DFT results

In the lab, WSi2 (hexagonal, P6222) shows a band gap of 0.4 eV (film, resistivity vs temperature). When hexagonal WSi2 (space group P6222) (+2.25% biaxial strain in the (10-10) plane, other dimensions held) is calculated with r2SCAN, the calculated band gap is 0.2 eV.
When Al4MgO8Zn (space group F-43m) is calculated with LDA (remark: doubtful), the hole effective mass (harmonic mean over directions) is 1.073 m0.
When AuCuO2Tl2 (space group C2/m) is calculated with PBE+U+D4 (remark: doubtful: it relaxed to a cell whose proportions differ from the given one's by over 8%), the hole effective mass (harmonic mean over directions) is 0.963 m0, the polycrystalline shear modulus in the Voigt-Reuss-Hill approximation is 5.48 GPa, the polycrystalline Young's modulus (Hill) is 15.18 GPa, the Poisson's ratio (Hill) is 0.386 and the longitudinal sound speed in the polycrystalline material is 1.806 km/s.
We ran rev-vdW-DF2 on a free-standing 2D crystal of ordered In0.5Ga0.5Se (isotropic in-plane strain of +0.75%) (remark: doubtful) and found that its electron affinity (EA) is 4.9 eV.
We ran PBE on TaV2CN2 (space group Amm2) (-2.4% biaxial strain in the (001) plane) and found that its DOS near E_F (about ±0.2 eV) is 0.583 states/eV per atom, its E_strain is 26.78 meV per atom and its average in-plane stress (σ_xx + σ_yy)/2 (tensile > 0) is -18.92 GPa.
We ran PBE on O5TaV (space group Pm) (remark: doubtful: it includes the strain energy of another functional's geometry) and found that its enthalpy of formation is -2.5 eV per atom.
When ZrTiN2 (space group P4/mmm) is calculated with PBEsol (remark: doubtful: it includes the strain energy of another functional's geometry), the energy relative to the C2/m phase is 29.61 meV per atom.
When In2Ga2AsSb3 (space group R3m) is calculated with PBE+D3(BJ), the polycrystalline shear modulus in the Voigt-Reuss-Hill approximation is 22.19 GPa, the polycrystalline Young's modulus (Hill) is 57.52 GPa, the elastic constant C11 is 79.26 GPa, the elastic constant C12 is 36.91 GPa, the elastic constant C13 is 26.28 GPa and the elastic constant C33 is 85.97 GPa.
We ran PBEsol on CNTiZr (space group P4/mmm) (ε_[100] = +3%, uniaxial) and found that its DOS near E_F (about ±0.2 eV) is 0.327 states/eV per atom, its mean magnitude of the group velocity on the Fermi surface is 6.169 10⁵ m/s, its E_strain is 12.03 meV per atom and its stress along the uniaxial loading direction (positive for tension) is 11.58 GPa.
When a free-standing 2D crystal of GeIn2Te4 (isotropic in-plane strain of -0.75%) is calculated with WC, the work function φ is 5.0 eV.
When ordered Sn0.5Ge0.5O2 (space group Immm) is calculated with PBE, the calculated density is 6.321 g/cm^3, the average nearest-neighbor distance ⟨d_NN⟩ is 1.950 Å, the lattice constant a is 6.607 Å, the lattice parameter b is 6.616 Å and the lattice constant c is 12.28 Å.
When Al3As2P (space group I-4m2) is calculated with optB88-vdW, the bulk modulus B is 72 GPa.
Experimentally, TiO2 (phase not stated) has a band gap of 3.05 eV (above 800 K). When titanium dioxide (space group Pnma) is calculated with HSE06, the calculated band gap is 4.8 eV.
We ran PW91 on a free-standing 2D crystal of ordered WS0.5Se1.5 (+2% in-plane uniaxial strain perpendicular to the shortest lattice vector) and found that its hole effective mass (harmonic mean over directions) is 0.424 m0.
When silver indium molybdate (space group I-4) (at 15 GPa) is calculated with PBE (remark: doubtful), the hole effective mass (harmonic mean over directions) is 6.016 m0.
We ran PBEsol on BiLi2NbO6 (space group R3) (-1.5% biaxial strain parallel to (0001)) and found that its electron effective mass is 0.76 m0.
As measured, unstrained CdSe (P63mc) has a volume of 28.05 Å³/atom (diffraction). When wurtzite cadmium selenide (space group P63mc) (-1.6% biaxial strain parallel to (11-20)) is calculated with bond-order (force field), the average volume per atom is 27 A^3/atom.
When ordered ZrBr2.5Cl1.5 (space group P1) (+2.4% biaxial strain parallel to (010)) is calculated with PBE+D2, the calculated minimum direct energy gap is 2.870 eV.
When BiGeSbTe4 (space group R3m) is calculated with LDA, the bulk modulus B is 42 GPa.
In the lab, FeSe2 (Pnnm) shows a band gap of 0.9 eV. We ran GW (G0W0@PBE) on ferroselite (iron diselenide) (remark: doubtful) and found that its calculated band gap is 0.6 eV.
We ran r2SCAN on Al12MoTa2W (space group Pmmm) (remark: doubtful) and found that its DOS near E_F (about ±0.4 eV) is 0.349 states/eV per atom.
Experiment gives GaAs (F-43m) a volume of 22.59 Å³/atom (diffraction). When wurtzite gallium arsenide is calculated with PBE, the average volume per atom is 24 A^3/atom.
In experiments on unstrained PdFe (disordered fcc, Fm-3m), the saturation moment per atom is 1.5 μB (298 K, atomically disordered). We ran PBEsol on PdFe (space group R-3m) (on the lattice of NiFe) and found that its magnetic moment is 1.4 μB/atom.
When CoCuNi2 (space group P2/m) is calculated with PBEsol, the enthalpy of formation is 0.1 eV per atom.
When Zn4GeSiO8 (space group I-4) (+0.75% uniaxial strain along [001]) is calculated with PBEsol, the electron effective mass is 0.29 m0.
When MnNbS4 (space group Amm2) is calculated with LDA (remark: doubtful: it includes the strain energy of another functional's geometry), the enthalpy of formation is -0.9 eV per atom.
When spinel CdGa2O4 (space group Fd-3m) (+0.5% biaxial strain in the (001) plane) is calculated with PBEsol, the static k value is 12.
We ran WC on PbSSnTe (space group Pmm2) (-1% biaxial strain parallel to (001)) and found that its calculated band gap is 0.0 eV.
We ran MACE-MPA-0 (machine-learned potential) on NbPS (space group Immm) (ε_[100] = +0.5%, uniaxial) and found that its E_strain is 0.167 meV per atom and its stress along the uniaxial loading direction (positive for tension) is 0.666 GPa.
When a sheet of SnBrI (on the lattice of PbBrI) is calculated with HSE06@PBE, the calculated minimum direct energy gap is 3.309 eV.
When a sheet of CuGaSeTe is calculated with WC, the DOS near E_F (about ±0.2 eV) is 0.524 states/eV per atom.
We ran HSE06@PBE on ordered Ge0.5Si0.5O2 (space group P21) (biaxially strained by +1.5% in the (001) plane, cell otherwise fixed) and found that its calculated minimum direct energy gap is 5.877 eV.